## VIn₂PO₈ (space group Amm2, orthorhombic), +2.4% (001) biaxial strain
rev-vdW-DF2 results
atomic volume: 13 Å3/atom

## Ru₄LaGdSi₄ (space group Cmmm, orthorhombic), -0.5% (010) biaxial strain
PBEsol results
atomic volume: 17 Å3/atom

## AlB₆N₄Sb₃ (space group Cm, monoclinic)
PBEsol results
atomic volume: 12 Å3/atom

## ordered SnS₀.₅Se₀.₅ (space group Pmm2, orthorhombic)
PBEsol results
atomic volume: 25 Å3/atom

## ordered BaZr₀.₅Ti₀.₅O₃ (space group P4/mmm, tetragonal), -3% (001) biaxial strain
PET-OMAD-S+D3(BJ) (machine-learned potential) results
atomic volume: 13 Å3/atom

## SnPd₃ (space group P-6m2, hexagonal), +1.2% (0001) biaxial strain
LDA results
atomic volume: 16 Å3/atom
measured: unstrained SnPd3 (Pm-3m): volume = 15.61 Å³/atom (diffraction)

## Ba2LaTaO6 (space group P4/mmm)
MACE-MPA-0 (machine-learned potential) results
atomic volume: 17 Å3/atom

## ordered GeSe₀.₅Te₀.₅ (space group P4/mmm, tetragonal), external pressure of 1.5 GPa
LAK results
atomic volume: 26 Å3/atom

## In3PAsSb (space group Imm2)
revPBE results
atomic volume: 31 Å3/atom

## tetradymite-type Bi2SeTe2 (space group R-3m)
rev-vdW-DF2 results
atomic volume: 33 Å3/atom

## PbRuP2 (space group R3m), at 2 GPa
PET-OMat-S (machine-learned potential) results
atomic volume: 22 Å3/atom

## Ti2N2O (space group Cmc21)
PBEsol results
atomic volume: 16 Å3/atom

## ZrWC2 (space group P-6m2), +1.2% biaxial strain in the (0001) plane
PBEsol results
atomic volume: 12 Å3/atom

## TiHf₂SiO₈ (space group I-4m2, tetragonal), +1% (001) biaxial strain
LDA results
atomic volume: 11 Å3/atom

## VGeSi (space group I4mm, tetragonal)
PBEsol results
atomic volume: 13 Å3/atom

## Ti2ZrSnO8 (space group I-4), +1.2% uniaxial strain along [001]
PET-OMAD-S+D3(BJ) (machine-learned potential) results
atomic volume: 10 Å3/atom

## Cu
MEAM (force field) results
atomic volume: 12 Å3/atom
measured: volume = 11.81 Å³/atom (diffraction)

## ordered Cd₀.₅Hg₀.₅Br₂ (space group P-4m2, tetragonal), +1% (001) biaxial strain
PBE+D3(BJ) results
atomic volume: 33 Å3/atom

## FeCoAgPb (space group F-43m), at 12 GPa
PBE results
atomic volume: 15 Å3/atom

## NiPtCo₂Si₄ (space group Pm, monoclinic), -3% (001) biaxial strain
PBEsol results
atomic volume: 12 Å3/atom

## NiCoNa₂O₄ (space group P-3m1, trigonal), +0.8% (0001) biaxial strain
CHGNet 0.3.0 (machine-learned potential) results
atomic volume: 11 Å3/atom

## ordered W₀.₅Mo₀.₅N (space group P6₃/mmc, hexagonal), +1% axial strain in the [1-100] direction
PBEsol results
atomic volume: 10 Å3/atom

## AlGa₂ScO₆ (space group R3, rhombohedral), ordered R3 structure with 50% unlike-atom pairs
SevenNet-l3i5 (machine-learned potential) results
atomic volume: 10 Å3/atom

## V₂MoNbO₈ (space group Pmmm, orthorhombic), -0.8% (001) biaxial strain
SevenNet-l3i5 (machine-learned potential) results
atomic volume: 11 Å3/atom

## NiPtSi₂ (space group Pmc2₁, orthorhombic), +1.5% (100) biaxial strain
PBE results
atomic volume: 14 Å3/atom

## GaAs, +1% axial strain in the [110] direction
bond-order (force field) results
atomic volume: 23 Å3/atom
measured: unstrained GaAs (F-43m): volume = 22.59 Å³/atom (diffraction)

## BiAuH₄ (space group Cmmm, orthorhombic)
PBE+D3(BJ) results
atomic volume: 13 Å3/atom

## ordered In₀.₇₅Ga₀.₂₅S (space group I422, tetragonal)
PET-MAD-S 1.6 (machine-learned potential) results
atomic volume: 24 Å3/atom

## zinc-blende ZnSe (space group F-43m)
PBE results
atomic volume: 24 Å3/atom
measured: volume = 22.76 Å³/atom (diffraction)

## NbTiSiGe (space group Pmmm, orthorhombic), +2% axial strain in the [001] direction
PBEsol results
atomic volume: 16 Å3/atom

## Zn₄HfLa₂Ca (space group R-3m, rhombohedral), -1% axial strain in the [0001] direction
PBEsol results
atomic volume: 22 Å3/atom

## GaAgSeS (space group I2₁2₁2₁, orthorhombic)
PET-OMat-S+D3(BJ) (machine-learned potential) results
atomic volume: 23 Å3/atom